First-principles data

PBEsol predicts that Ti in P6/mmm (+2.4% uniaxial strain along [1-100], other dimensions held) (remark: doubtful: the average over energy may be far from the value at the Fermi level itself, and can even change the other way) has a near-Fermi-level density of states (DOS, window half-width ≈ 0.2 eV) of 1.006 states/eV per atom. HSE06 predicts that Ca2CuO3 (dicalcium cuprate) in Immm (-3% uniaxial strain along [100]) (remark: without LO-TO splitting) has a highest Γ-point phonon frequency of 642 cm⁻¹. In experiments on unstrained Ca2CuO3 (Immm), the highest zone-centre phonon is 670 cm⁻¹ (powder, FTIR transmission). WC gives the scandium nickel phosphide ScNi2P2 in P-3m1 (remark: doubtful: the average over energy may be far from the value at the Fermi level itself, and can even change the other way) a near-Fermi-level density of states (DOS, window half-width ≈ 0.2 eV) of 0.768 states/eV per atom. PBEsol gives the silver indium oxide Ag2InO4 in I41/a a near-Fermi-level density of states (DOS, window half-width ≈ 0.4 eV) of 0.468 states/eV per atom. optB88-vdW gives In2Ga5P3As4 in R3m (remark: doubtful: it includes the strain energy of another functional's geometry) a heat of formation of -0.3 eV/atom. MACE-MPA-0 (machine-learned potential) gives the barium cobalt oxide Ba3CoO6 in C2/m a volume per atom of 16 Å^3/atom. HSE06 predicts that the zirconium titanium vanadium germanide ZrTi2VGe2 in P4mm (remark: doubtful: it includes the strain energy of another functional's geometry) has a heat of formation of -0.5 eV/atom. PET-OMat-S (machine-learned potential) predicts that Cd2Na4S2TeSe in Cm has a GH of 12.92 GPa, a Hill Young's modulus EH of 33.43 GPa, a highest phonon frequency at q = 0 for the cell used in the calculation of 264.1 cm⁻¹, a Voigt-Reuss-Hill Poisson ratio ν_VRH of 0.293, a polycrystalline longitudinal sound velocity of 3.423 km/s and a polycrystalline transverse sound velocity of 1.851 km/s. PET-OMat-S (machine-learned potential) gives LaSiAl in P63/mmc a heat of formation of -0.7 eV/atom. PBEsol gives MgBa2Te2Cl2 in I4/mmm (remark: without LO-TO splitting) a highest Γ-point phonon frequency of 246 cm⁻¹. HSE06 predicts that Y2Sc6O in Fm-3m has a calculated band-gap energy of 0.0 eV. MACE-MPA-0 (machine-learned potential) predicts that Ag4OSe in P4mm has a K0 of 26 GPa. PBEsol gives Ag3In intermetallic in P-6m2 (remark: without LO-TO splitting) a highest Γ-point phonon frequency of 174 cm⁻¹. PBEsol gives VPd2 intermetallic in Immm a volume per atom of 14 Å^3/atom. In the lab, it shows a volume of 14.18 Å³/atom (diffraction). RS-DDH predicts that the barium bismuth oxide BaBi2O4 in C2/m (+2.4% biaxial strain in the (100) plane) has a calculated min. direct gap of 4.245 eV. LDA gives BeGeN2 in I-42d a lowest optical phonon frequency at Γ (imaginary shown as negative) of 258.0 cm⁻¹. HISS predicts that WNi2 intermetallic in Immm has a calculated band-gap energy of 0.0 eV. LDA gives RuIn2 intermetallic in Fddd a volume per atom of 17 Å^3/atom. HSE06 predicts that YPd7 intermetallic in Fm-3m has a Voigt-Reuss-Hill Poisson ratio ν_VRH of 0.388, a polycrystalline longitudinal sound velocity of 4.239 km/s, a polycrystalline transverse sound velocity of 1.811 km/s and a Debye temperature (elastic) of 241.7 K. r²SCAN predicts that Pt7Ni2 intermetallic in P-31m (remark: without LO-TO splitting) has a highest Γ-point phonon frequency of 202 cm⁻¹. TPSSh predicts that TiSiC2 in P-4m2 has a calculated min. direct gap of 1.229 eV. TM gives SnPb2STeSe in C2 a calculated band-gap energy of 0.0 eV. PET-OMat-S (machine-learned potential) predicts that TiSi2C3 in P3m1 has a volume per atom of 11 Å^3/atom. HSE06 predicts that SnO2 (tin dioxide) in I-42d has a calculated min. direct gap of 4.135 eV. Experiment gives SnO2 (rutile, P42/mnm) a band gap of 3.8 eV (powder, UV-vis-NIR diffuse reflectance). r²SCAN predicts that Ta3In in Pm-3n (at 6 GPa) has a near-Fermi-level density of states (DOS, window half-width ≈ 0.2 eV) of 1.359 states/eV per atom. SevenNet-0 (machine-learned potential) predicts that the magnesium boride Mg2B in P-3m1 has a volume per atom of 16 Å^3/atom. TASK gives Al7P2As3Sb2 in R3m (+1.5% biaxial strain in the (10-10) plane) a calculated min. direct gap of 1.649 eV. HSE03 predicts that the rubidium yttrium iodide Rb3YI6 in R-3 (remark: doubtful) has a CBM effective mass of 2.33 m_e. HSE06+D3(BJ) gives In2Ga2S3Se in Cm (+3% biaxial strain in the (100) plane) a calculated band-gap energy of 1.2 eV. Stillinger-Weber (force field) gives cadmoselite (cadmium selenide) (+1% biaxial strain in the (10-10) plane) a strain-induced change in total energy of 1.837 meV per atom and a mean in-plane normal stress in the tension-positive convention of 1.058 GPa. PET-MAD-S 1.6 (machine-learned potential) gives CuAsS2 in Pnma a GH of 21.14 GPa, a Hill Young's modulus EH of 52.50 GPa, a Voigt-Reuss-Hill Poisson ratio ν_VRH of 0.242, a polycrystalline longitudinal sound velocity of 3.826 km/s, a polycrystalline transverse sound velocity of 2.233 km/s and a Debye temperature (elastic) of 272.4 K. r²SCAN predicts that the lead sulfide Pb6S5 in C2/m has an average nearest-neighbor distance around S (CN = 6) of 2.962 Å.